AgGa5 [I4/mcm, No. 140] was studied in TM, where its density of states within about 0.4 eV of the Fermi level equals 0.325 states/eV per atom. Within PBE0, SnMg2S3 [P3m1, No. 156] is found to have a theoretical band gap of 2.34 eV. Within MACE-MPA-0 (machine-learned potential), La4GePTe2 [Imma, No. 74] (Imma-type order, 62% pairs of dissimilar atoms) is found to have a bulk modulus of 57 GPa. PtCo3 [Pm-3m, No. 221] (under biaxial strain of -2.4% in the (110) plane) was studied in DFT (LDA), where its orbital moment of the most magnetic element equals 0.073 μB, its energy relative to the unstrained cell equals 21.57 meV/atom and its mean in-plane stress, positive in tension equals -13.21 GPa. K2LiGaF6 [Fm-3m] (at 5 GPa) was studied in DFT-r2SCAN (remark: doubtful), where its hole mass (harmonic mean over directions) equals 2.426 m_e. Mg2FePN4 [Fmm2] was studied in DFT-PBEsol, where its net moment equals 0.00 μB per atom. ZrRuSi [Pnma] (+1.2% uniaxial strain along [001]) was studied in DFT-HSE06, where its theoretical band gap equals 0.00 eV. As measured, unstrained ZrRuSi (Fe2P type, P-62m) has a band gap of 0 eV (a metal, no gap). Bi2Sb4SeTe8 [P3m1] was studied in rev-vdW-DF2 (remark: doubtful: the gap is so narrow that the bands may be crossed or inverted), where its theoretical band gap equals 0.09 eV. Cu2HfZr2S8 [C2/m, No. 12] was studied in DFT-PBEsol, where its energy of formation equals -1.11 eV per atom. Within DFT-r2SCAN, RhCu5 [C2/m, No. 12] is found to have an energy of formation of 0.01 eV per atom. ordered VRhAs0.75P0.25 [Pm, No. 6] was studied in DFT-r2SCAN, where its density equals 8.579 g/cm³, its mean distance to the nearest neighbour equals 2.401 Å, its lattice constant a equals 6.121 Å, its lattice constant b equals 3.824 Å, its lattice constant c equals 7.205 Å and its β of the conventional cell equals 90.19 °. Within DFT-PBEsol, Ga2Si2O7 [C2/m, No. 12] (-3.6% axial strain in the [001] direction) is found to have a volume of 10.3 Å³ per atom. ZrSi6C3Ge4 [Imm2, No. 44] was studied in DFT-r2SCAN, where its energy of formation equals 0.20 eV per atom. Within DFT-PBEsol, ordered Ba0.8Sr0.2O [I4/m, No. 87] (remark: without LO-TO splitting) is found to have a top optical phonon of 301 cm⁻¹. Fe2Pt3Ni7 [C2/m, No. 12] was studied in SevenNet-l3i5 (machine-learned potential), where its lowest optical phonon at the zone centre (negative if imaginary) equals 48.43 cm⁻¹. ZrRu7 [Fm-3m] was studied in DFT-r2SCAN, where its volume equals 14.4 Å³ per atom. K2PbTa2O7 [I4/mmm, No. 139] was studied in SevenNet-0 (machine-learned potential), where its shear modulus (Hill average) equals 51.19 GPa, its Young's modulus (Hill average) equals 130.8 GPa, its elastic constant C11 equals 262.3 GPa, its elastic constant C12 equals 53.13 GPa, its elastic constant C13 equals 49.73 GPa and its elastic constant C33 equals 116.2 GPa. InGaWO6 [P-31c] (-1.5% uniaxial strain along [0001]) was studied in DFT-PBEsol, where its volume equals 11.3 Å³ per atom. Cs2CdSnTeSe3 [Cmc21, No. 36] was studied in DFT-HSE06, where its energy relative to the Cm order equals -4.188 meV/atom. Within DFT-PBEsol, Sc2ZrNiCu2Ga3 [Imm2, No. 44] is found to have a density of states within about 0.4 eV of the Fermi level of 0.512 states/eV per atom and an energy relative to the Amm2 order of -0.360 meV/atom. Tl2TeCl4Br2 [I4/mmm, No. 139] was studied in GLLB-SC, where its hole mass (harmonic mean over directions) equals 1.821 m_e. Within AM05, fcc elemental iron [Fm-3m, No. 225] is found to have a volume of 11.3 Å³ per atom. As measured, it has a volume of 11.89 Å³/atom (diffraction). ZrMoGe4 [F222, No. 22] (at the lattice parameters of TiMoGe4) was studied in DFT-r2SCAN, where its mean distance to the nearest neighbour equals 2.581 Å and its mean distance from the Zr site to its 10 nearest neighbours equals 2.773 Å. Mg2Au2Ga [Immm, No. 71] was studied in DFT (LDA), where its volume equals 18.2 Å³ per atom. Sn5STe4 [Imm2] (on the lattice of Ge5STe4) was studied in r²SCAN+rVV10, where its density of states within about 0.2 eV of the Fermi level equals 0.160 states/eV per atom. CdRuNi2C [P4/mmm, No. 123] was studied in DFT-HSE06, where its elastic constant C33 equals 536.6 GPa, its elastic constant C44 equals 98.70 GPa, its Poisson's ratio (Hill average) equals 0.289, its longitudinal speed of sound in a polycrystal equals 6.148 km/s, its transverse speed of sound in a polycrystal equals 3.351 km/s and its elastic Debye temperature equals 487.1 K. Within DFT-PBEsol, TiNi2Pt [P4/mmm, No. 123] (under biaxial strain of -3% in the (001) plane) is found to have a volume of 12.1 Å³ per atom. Within HSEsol, Co2Ag3Al3 [P4/mmm, No. 123] (under 2.5 GPa) is found to have a density of states within about 0.2 eV of the Fermi level of 0.251 states/eV per atom, a spin polarisation near the Fermi level of -12.81 % and a largest spin moment on one atom of 1.527 μB. Ta6Pt7 [R-3m, No. 166] was studied in EAM (force field), where its lowest optical phonon at the zone centre (negative if imaginary) equals 39.84 cm⁻¹. Within DFT-HSE06, Co3BiO8 [R-3m, No. 166] (under 20 GPa) is found to have a net moment of 0.17 μB per atom. A sheet of SnS2 was studied in GLLB-SC, where its mean electron mass equals 0.40 electron masses. ordered Sn0.25Ge0.75P [C2/m, No. 12] was studied in r²SCAN+D3(BJ), where its volume equals 22.8 Å³ per atom.